First-principles data

crystal & space group & case & lab value & theory & result \\
\hline
P & Immm & external pressure of 4 GPa & P (orthorhombic black phosphorus (A17), Cmce) at ambient pressure: band gap 0.35 eV & HSEsol & calculated band gap 0.00 eV \\
SnTiAgS$_4$ & Imma & - & - & DFT-r2SCAN & DOS within ~0.4 eV of E$_F$ 0.306 states/eV per atom \\